DFT results

Calculations on V2MnIr3 in P4/mmm with AM05 yield a density of states within about 0.4 eV of the Fermi energy of 1.247 states/eV per atom, a spin polarization near the Fermi level of -21.31 % and a largest local spin magnetic moment μ_spin of 3.298 Bohr magnetons.

Calculations on MoVC in I-42d (cell parameters taken from TiVC) with r²SCAN+SOC yield a density of states within about 0.4 eV of the Fermi energy of 0.709 states/eV per atom.

Calculations on L10 PtMn ((110)-plane biaxial strain: +2.25%, cell clamped out of plane) with r2SCAN meta-GGA yield a density of states within about 0.4 eV of the Fermi energy of 0.347 states/eV per atom, a highest Gamma-point phonon wavenumber of the calculated cell of 208.4 cm-1, a largest local spin magnetic moment μ_spin of 4.192 Bohr magnetons, a strain-induced change in total energy of 17.15 meV per atom and an average in-plane stress (tensile positive) of 7.771 GPa. As measured, unstrained PtMn (P4/mmm) has an ordered moment of 4.3 μB (powder, for Mn, 295 K, neutron diffraction).

Calculations on Mg4RhNi in I422 with r2SCAN meta-GGA yield a density of states within about 0.4 eV of the Fermi energy of 0.432 states/eV per atom, a Hill shear modulus of 32.54 GPa, an E_VRH of 84.30 GPa, an elastic modulus C11 of 100.5 GPa, an elastic modulus C12 of 68.23 GPa and an elastic modulus C13 of 39.28 GPa.